DFT results

- antiperovskite Mn3NNi: r2SCAN meta-GGA bulk modulus 137 GPa
- As2NbNi (Pnma, No. 62): r²SCAN+rVV10 bulk modulus 164 GPa
- BaCoF4 (Cmc21, No. 36): r2SCAN meta-GGA bulk modulus 61 GPa
- SrMg2As2 (P-3m1): r2SCAN meta-GGA bulk modulus 52 GPa
- Co5GaMn4 (R-3m, No. 166): r2SCAN meta-GGA bulk modulus 179 GPa
- Al2As2O7Sr (R-3, No. 148): r2SCAN meta-GGA bulk modulus 73 GPa
- CaNaO9P3 (P-1, No. 2): r²SCAN+rVV10 bulk modulus 65 GPa
- Fe4K2O7 (P-31m, No. 162): r²SCAN+U bulk modulus 126 GPa
- FeMn23O32 (P-1, No. 2): r²SCAN+U bulk modulus 145 GPa
- Pd2Si (P-62m): r2SCAN meta-GGA bulk modulus 192 GPa
- AlFeO5Ti (Cmc21, No. 36): r²SCAN+U bulk modulus 201 GPa
- ordered Cd0.875Zn0.125Te (F-43m, No. 216): r²SCAN+rVV10 bulk modulus 44 GPa
- B2Mn (P6/mmm, No. 191): DFT (PBEsol) bulk modulus 260 GPa; vs experimental value: bulk modulus 169.9 GPa (powder, X-ray diffraction in a diamond anvil cell)
- Sr6P3N (R-3): r2SCAN meta-GGA bulk modulus 36 GPa
- CaSn4Te5 (I4/mmm, No. 139): r²SCAN+rVV10 bulk modulus 45 GPa
- CoGa3GeY (I4/mmm, No. 139): r2SCAN meta-GGA bulk modulus 88 GPa
- Ga5Ti4Zn (P4/m, No. 83): r2SCAN meta-GGA bulk modulus 119 GPa
- defect chalcopyrite CdGa2Te4 (I-4): r2SCAN meta-GGA bulk modulus 30 GPa
- HLiO5PSn (P-1, No. 2): r2SCAN meta-GGA bulk modulus 60 GPa
- Mg3SbN (Pm-3m): r2SCAN meta-GGA bulk modulus 86 GPa
- BCoFe (Ima2, No. 46): r2SCAN meta-GGA bulk modulus 259 GPa
- F5K2Pd (P4/mmm, No. 123): r²SCAN+rVV10 bulk modulus 29 GPa
- NdFeAl4 (Pmma), no spin: r2SCAN meta-GGA bulk modulus 96 GPa
- F2O2Sr2 (C2/m, No. 12): r2SCAN meta-GGA bulk modulus 77 GPa
- YCo2Si (Pnma): r2SCAN meta-GGA bulk modulus 116 GPa
- Ca3Cr2LaO12Ti2 (Pm, No. 6): r²SCAN+U bulk modulus 192 GPa
- GeTi (Pnma, No. 62): r2SCAN meta-GGA bulk modulus 136 GPa
- Br2Ca3Si (Immm, No. 71): r2SCAN meta-GGA bulk modulus 30 GPa
- As2HfPd7 (I4/mmm, No. 139): r²SCAN+rVV10 bulk modulus 170 GPa
- Ti3NbC4 (Cmmm): r2SCAN meta-GGA bulk modulus 276 GPa
- K2ZnH4 (Pnma): r2SCAN meta-GGA bulk modulus 19 GPa
- CuGe4La2Mn3 (P-4m2, No. 115): r2SCAN meta-GGA bulk modulus 84 GPa